formula  space group  experimental value  method  remark  result
CdCu2In2Se5  Cm  -  Boltzmann equation in r2SCAN  without scattering by electrons  ratio of largest to smallest principal lattice thermal conductivity at 300 K from the phonon Boltzmann equation at the r²SCAN level 1.12; r2SCAN BTE phonon thermal conductivity κph in the direction of poorest heat conduction at 300 K 4.61 W/m·K; average κL (r2SCAN, 300 K) 4.85 W/m·K
AgHg2InTe4  I-42m  -  Boltzmann equation in r2SCAN+rVV10  without scattering by electrons  ratio of largest to smallest principal lattice thermal conductivity at 300 K from the phonon Boltzmann equation at the r²SCAN level 1.16; r2SCAN BTE phonon thermal conductivity κph in the direction of poorest heat conduction at 300 K 0.60 W/m·K; r²SCAN+rVV10 κl,avg at T = 300 K 0.669 W/m·K
double perovskite Ca2IrMgO6  -  -  Boltzmann equation in r2SCAN  without scattering by spins  ratio of largest to smallest principal lattice thermal conductivity at 300 K from the phonon Boltzmann equation at the r²SCAN level 1.12; r2SCAN BTE phonon thermal conductivity κph in the direction of poorest heat conduction at 300 K 5.32 W/m·K; average lattice thermal conductivity at 300 K from the Boltzmann transport equation with r2SCAN 5.53 W/m·K; r2SCAN orientationally averaged lattice thermal conductivity κ_lat for 50 nm grains at 300 K 3.2 W/m·K
MnS4Y2  Cmc21  -  Boltzmann equation in r2SCAN  without scattering by spins  ratio of largest to smallest principal lattice thermal conductivity at 300 K from the phonon Boltzmann equation at the r²SCAN level 1.71; r2SCAN BTE phonon thermal conductivity κph in the direction of poorest heat conduction at 300 K 1.60 W/m·K; average κL (r2SCAN, 300 K) 2.06 W/m·K
FeAlO3  R-3  -  Boltzmann equation in r2SCAN  without scattering by spins  ratio of largest to smallest principal lattice thermal conductivity at 300 K from the phonon Boltzmann equation at the r²SCAN level 1.02; r2SCAN BTE phonon thermal conductivity κph in the direction of poorest heat conduction at 300 K 14.29 W/m·K; average κL (r2SCAN, 300 K) 14.47 W/m·K
Mg4CdTe5  P3m1  -  Boltzmann equation in r2SCAN+rVV10  -  ratio of largest to smallest principal lattice thermal conductivity at 300 K from the phonon Boltzmann equation at the r²SCAN level 1.68; r2SCAN BTE phonon thermal conductivity κph in the direction of poorest heat conduction at 300 K 3.95 W/m·K; r2SCAN+vdW average phonon linewidth-to-frequency ratio at 300 K 1.2 %; average lattice thermal conductivity at 300 K from the Boltzmann transport equation with r2SCAN 5.74 W/m·K
double perovskite MnNiO6Sc2  -  -  Boltzmann equation in r2SCAN  without scattering by spins  ratio of largest to smallest principal lattice thermal conductivity at 300 K from the phonon Boltzmann equation at the r²SCAN level 1.12; r2SCAN BTE phonon thermal conductivity κph in the direction of poorest heat conduction at 300 K 4.41 W/m·K; average lattice thermal conductivity at 300 K from the Boltzmann transport equation with r2SCAN 4.75 W/m·K
Li2EuSiTe4  I-42m  -  Boltzmann equation in r2SCAN  without scattering by spins  ratio of largest to smallest principal lattice thermal conductivity at 300 K from the phonon Boltzmann equation at the r²SCAN level 1.20; r2SCAN BTE phonon thermal conductivity κph in the direction of poorest heat conduction at 300 K 1.00 W/m·K; average lattice thermal conductivity at 300 K from the Boltzmann transport equation with r2SCAN 1.14 W/m·K
CdCu2PbSeTe3  Cm  -  Boltzmann equation in r2SCAN+rVV10  without scattering by electrons; metallic, and in good metals electrons carry most of the heat; the lattice part leaves out scattering by electrons, so may be too high  ratio of largest to smallest principal lattice thermal conductivity at 300 K from the phonon Boltzmann equation at the r²SCAN level 1.43; r2SCAN BTE phonon thermal conductivity κph in the direction of poorest heat conduction at 300 K 2.69 W/m·K; average lattice thermal conductivity at 300 K from the Boltzmann transport equation with r2SCAN 3.43 W/m·K
AlIn3P4  P-43m  -  Boltzmann equation in r2SCAN+rVV10  -  ratio of largest to smallest principal lattice thermal conductivity at 300 K from the phonon Boltzmann equation at the r²SCAN level 1.00; r2SCAN BTE phonon thermal conductivity κph in the direction of poorest heat conduction at 300 K 37.70 W/m·K; r2SCAN+vdW average phonon linewidth-to-frequency ratio at 300 K 0.5 %; average lattice thermal conductivity at 300 K from the Boltzmann transport equation with r2SCAN 37.70 W/m·K
Cu2S4SnZn  I-4  thermal conductivity 5.1 W/(m K) (single crystal, 295 K, 3-omega method)  Boltzmann equation in r2SCAN  -  ratio of largest to smallest principal lattice thermal conductivity at 300 K from the phonon Boltzmann equation at the r²SCAN level 1.03; r2SCAN BTE phonon thermal conductivity κph in the direction of poorest heat conduction at 300 K 9.29 W/m·K; mean fractional phonon linewidth ⟨Γ/ω⟩ at T = 300 K from r²SCAN 2.1 %; average lattice thermal conductivity at 300 K from the Boltzmann transport equation with r2SCAN 9.38 W/m·K
Ce5Ti2O12  C2/m  -  Boltzmann equation in r2SCAN  without scattering by electrons or spins; metallic, and in good metals electrons carry most of the heat; the lattice part leaves out scattering by electrons, so may be too high  ratio of largest to smallest principal lattice thermal conductivity at 300 K from the phonon Boltzmann equation at the r²SCAN level 1.28; r2SCAN BTE phonon thermal conductivity κph in the direction of poorest heat conduction at 300 K 4.18 W/m·K; average κL (r2SCAN, 300 K) 4.75 W/m·K
matlockite-type BaClF  -  -  Boltzmann equation in r2SCAN  -  ratio of largest to smallest principal lattice thermal conductivity at 300 K from the phonon Boltzmann equation at the r²SCAN level 1.53; r2SCAN BTE phonon thermal conductivity κph in the direction of poorest heat conduction at 300 K 2.18 W/m·K; mean fractional phonon linewidth ⟨Γ/ω⟩ at T = 300 K from r²SCAN 2.5 %; average lattice thermal conductivity at 300 K from the Boltzmann transport equation with r2SCAN 2.95 W/m·K
Zn3BeTe4  P-43m  -  Boltzmann equation in r2SCAN+rVV10  -  ratio of largest to smallest principal lattice thermal conductivity at 300 K from the phonon Boltzmann equation at the r²SCAN level 1.00; r2SCAN BTE phonon thermal conductivity κph in the direction of poorest heat conduction at 300 K 16.46 W/m·K; r2SCAN+vdW average phonon linewidth-to-frequency ratio at 300 K 0.7 %; average lattice thermal conductivity at 300 K from the Boltzmann transport equation with r2SCAN 16.46 W/m·K
BaCoO6Te  P312  -  Boltzmann equation in r2SCAN  without scattering by spins  ratio of largest to smallest principal lattice thermal conductivity at 300 K from the phonon Boltzmann equation at the r²SCAN level 1.40; r2SCAN BTE phonon thermal conductivity κph in the direction of poorest heat conduction at 300 K 2.14 W/m·K; average κL (r2SCAN, 300 K) 2.71 W/m·K
W5N6  P63/mcm  -  Boltzmann equation in r2SCAN  without scattering by electrons; metallic, and in good metals electrons carry most of the heat; the lattice part leaves out scattering by electrons, so may be too high  ratio of largest to smallest principal lattice thermal conductivity at 300 K from the phonon Boltzmann equation at the r²SCAN level 1.35; r2SCAN BTE phonon thermal conductivity κph in the direction of poorest heat conduction at 300 K 43.83 W/m·K; average lattice thermal conductivity at 300 K from the Boltzmann transport equation with r2SCAN 53.97 W/m·K; r2SCAN orientationally averaged lattice thermal conductivity κ_lat for 20 nm grains at 300 K 9.88 W/m·K
MgO5Zn4  P3m1  -  Boltzmann equation in r2SCAN  -  ratio of largest to smallest principal lattice thermal conductivity at 300 K from the phonon Boltzmann equation at the r²SCAN level 1.88; r2SCAN BTE phonon thermal conductivity κph in the direction of poorest heat conduction at 300 K 19.11 W/m·K; mean fractional phonon linewidth at T = 300 K from r²SCAN Boltzmann transport calculations 0.82 %; average κL (r2SCAN, 300 K) 30.3 W/m·K
BeTe  F-43m  -  Boltzmann equation in r2SCAN  -  ratio of largest to smallest principal lattice thermal conductivity at 300 K from the phonon Boltzmann equation at the r²SCAN level 1.00; r2SCAN BTE phonon thermal conductivity κph in the direction of poorest heat conduction at 300 K 77.79 W/m·K; mean fractional phonon linewidth ⟨Γ/ω⟩ at T = 300 K from r²SCAN 0.2 %; average lattice thermal conductivity at 300 K from the Boltzmann transport equation with r2SCAN 77.79 W/m·K
LiMnRbTe2  I-4m2  -  Boltzmann equation in r2SCAN+rVV10  without scattering by spins  ratio of largest to smallest principal lattice thermal conductivity at 300 K from the phonon Boltzmann equation at the r²SCAN level 2.21; r2SCAN BTE phonon thermal conductivity κph in the direction of poorest heat conduction at 300 K 1.00 W/m·K; average lattice thermal conductivity at 300 K from the Boltzmann transport equation with r2SCAN 1.81 W/m·K
zircon-type HfO4Si  -  thermal conductivity 11 W/(m K) (polycrystal, 295 K)  Boltzmann equation in r2SCAN  -  ratio of largest to smallest principal lattice thermal conductivity at 300 K from the phonon Boltzmann equation at the r²SCAN level 1.15; r2SCAN BTE phonon thermal conductivity κph in the direction of poorest heat conduction at 300 K 19.34 W/m·K; mean fractional phonon linewidth ⟨Γ/ω⟩ at T = 300 K from r²SCAN 1.0 %; average lattice thermal conductivity at 300 K from the Boltzmann transport equation with r2SCAN 20.31 W/m·K
Ba2O10W3  C2/m  -  Boltzmann equation in r2SCAN  without scattering by electrons  ratio of largest to smallest principal lattice thermal conductivity at 300 K from the phonon Boltzmann equation at the r²SCAN level 1.21; lowest directional κL at 300 K (r2SCAN) 2.12 W/m·K; average lattice thermal conductivity at 300 K from the Boltzmann transport equation with r2SCAN 2.31 W/m·K
Cu6MnNbSe8  F-43m  -  Boltzmann equation in r2SCAN  without scattering by spins  ratio of largest to smallest principal lattice thermal conductivity at 300 K from the phonon Boltzmann equation at the r²SCAN level 1.00; r2SCAN BTE phonon thermal conductivity κph in the direction of poorest heat conduction at 300 K 4.98 W/m·K; average κL (r2SCAN, 300 K) 4.98 W/m·K
Co4MnS8  C2/m  -  Boltzmann equation in r2SCAN  without scattering by electrons or spins; metallic, and in good metals electrons carry most of the heat; the lattice part leaves out scattering by electrons, so may be too high  ratio of largest to smallest principal lattice thermal conductivity at 300 K from the phonon Boltzmann equation at the r²SCAN level 6.00; r2SCAN BTE phonon thermal conductivity κph in the direction of poorest heat conduction at 300 K 2.56 W/m·K; average κL (r2SCAN, 300 K) 10.51 W/m·K
Cu2BS3  Cmc21  -  Boltzmann equation in r2SCAN  without scattering by electrons; metallic, and in good metals electrons carry most of the heat; the lattice part leaves out scattering by electrons, so may be too high  ratio of largest to smallest principal lattice thermal conductivity at 300 K from the phonon Boltzmann equation at the r²SCAN level 1.16; r2SCAN BTE phonon thermal conductivity κph in the direction of poorest heat conduction at 300 K 5.95 W/m·K; average lattice thermal conductivity at 300 K from the Boltzmann transport equation with r2SCAN 6.51 W/m·K
CuIrS4Sn  Imma  -  Boltzmann equation in r2SCAN+rVV10  -  ratio of largest to smallest principal lattice thermal conductivity at 300 K from the phonon Boltzmann equation at the r²SCAN level 1.18; r2SCAN BTE phonon thermal conductivity κph in the direction of poorest heat conduction at 300 K 9.04 W/m·K; r2SCAN+vdW average phonon linewidth-to-frequency ratio at 300 K 1.0 %; average lattice thermal conductivity at 300 K from the Boltzmann transport equation with r2SCAN 9.63 W/m·K
As4Cd2GeSn  I-4  -  Boltzmann equation in r2SCAN+rVV10  without scattering by electrons  ratio of largest to smallest principal lattice thermal conductivity at 300 K from the phonon Boltzmann equation at the r²SCAN level 1.04; r2SCAN BTE phonon thermal conductivity κph in the direction of poorest heat conduction at 300 K 6.76 W/m·K; average lattice thermal conductivity at 300 K from the Boltzmann transport equation with r2SCAN 6.95 W/m·K
Cu3S4V  P-43m  -  Boltzmann equation in r2SCAN  -  ratio of largest to smallest principal lattice thermal conductivity at 300 K from the phonon Boltzmann equation at the r²SCAN level 1.00; r2SCAN BTE phonon thermal conductivity κph in the direction of poorest heat conduction at 300 K 8.62 W/m·K; mean fractional phonon linewidth at T = 300 K from r²SCAN Boltzmann transport calculations 1.73 %; average κL (r2SCAN, 300 K) 8.62 W/m·K
O2V(B)  -  VO2 (P21/c): thermal conductivity 3.5 W/(m K) (polycrystal, 99% dense, 295 K, laser flash)  Boltzmann equation in r2SCAN  without scattering by electrons or spins  ratio of largest to smallest principal lattice thermal conductivity at 300 K from the phonon Boltzmann equation at the r²SCAN level 1.35; r2SCAN BTE phonon thermal conductivity κph in the direction of poorest heat conduction at 300 K 7.29 W/m·K; average κL (r2SCAN, 300 K) 8.26 W/m·K
AgCuZnGeTe4  I-4  -  Boltzmann equation in r2SCAN  without scattering by electrons  ratio of largest to smallest principal lattice thermal conductivity at 300 K from the phonon Boltzmann equation at the r²SCAN level 1.24; r2SCAN BTE phonon thermal conductivity κph in the direction of poorest heat conduction at 300 K 2.84 W/m·K; average lattice thermal conductivity at 300 K from the Boltzmann transport equation with r2SCAN 3.29 W/m·K; r2SCAN orientationally averaged lattice thermal conductivity κ_lat for 20 nm grains at 300 K 1.03 W/m·K
STeZr  P3m1  -  Boltzmann equation in r2SCAN+rVV10  without scattering by electrons  ratio of largest to smallest principal lattice thermal conductivity at 300 K from the phonon Boltzmann equation at the r²SCAN level 6.37; r2SCAN BTE phonon thermal conductivity κph in the direction of poorest heat conduction at 300 K 1.91 W/m·K; r²SCAN+rVV10 κl,avg at T = 300 K 8.7 W/m·K
Ho3FeO6  R-3  -  Boltzmann equation in r2SCAN  without scattering by spins  ratio of largest to smallest principal lattice thermal conductivity at 300 K from the phonon Boltzmann equation at the r²SCAN level 1.21; r2SCAN BTE phonon thermal conductivity κph in the direction of poorest heat conduction at 300 K 7.13 W/m·K; average lattice thermal conductivity at 300 K from the Boltzmann transport equation with r2SCAN 8.12 W/m·K; r2SCAN orientationally averaged lattice thermal conductivity κ_lat for 20 nm grains at 300 K 2.56 W/m·K
Al4As4CdSe  R3m  -  Boltzmann equation in r2SCAN+rVV10  -  ratio of largest to smallest principal lattice thermal conductivity at 300 K from the phonon Boltzmann equation at the r²SCAN level 3.92; r2SCAN BTE phonon thermal conductivity κph in the direction of poorest heat conduction at 300 K 5.32 W/m·K; r2SCAN+vdW average phonon linewidth-to-frequency ratio at 300 K 0.7 %; average lattice thermal conductivity at 300 K from the Boltzmann transport equation with r2SCAN 15.70 W/m·K